First-principles data

Crystal & Space group & System & Method & Remark & Atomic volume [Å³ per atom] & observed \\
\hline
RuAuZnSn & F-43m & - & HSEsol & - & 15.8 & - \\
Ba₄Tl₃InBi₄ & Cm, monoclinic & - & PET-OMat-S (machine-learned potential) & - & 41.7 & - \\
NaBO2 & Cmc21 & +3% uniaxial strain along [010] & HSE06 hybrid DFT & - & 13.1 & unstrained NaBO2 (R-3c): volume 11.08 Å³/atom (diffraction) \\
Au & Fm-3m & -3% biaxial strain in the (111) plane & SevenNet-0 (machine-learned potential) & - & 18.1 & unstrained Au (Fm-3m): volume 16.96 Å³/atom (diffraction) \\
CsRbLi2ZrSe4 & P2 & - & r2SCAN meta-GGA & - & 31.4 & - \\
BaAl₂Ge₂ & Fmmm, orthorhombic & - & HSE06 hybrid DFT & doubtful: it relaxed to a cell whose proportions differ from the given one's by over 8% & 23.8 & BaAl2Ge2 (I4/mmm): volume 23.56 Å³/atom (diffraction) \\
NiPdAg₂O₄ & P2/m, monoclinic & - & HSE06 hybrid DFT & - & 12.6 & - \\
ZnGeO3 & Amm2 & - & r2SCAN meta-GGA & - & 14.2 & - \\
Ba₃InO & Pm3̄m, cubic & - & SevenNet-l3i5 (machine-learned potential) & - & 34.3 & - \\
Ti4MoNi & P4/mmm & - & DFT (PBEsol) & - & 14.9 & - \\
NaAgPtF6 & P312 & - & HSE06 hybrid DFT & - & 15.8 & - \\
Zn₃WN₄ & I4̄2m, tetragonal & -1% biaxial strain parallel to (100) & PET-OMat-S (machine-learned potential) & - & 12.4 & - \\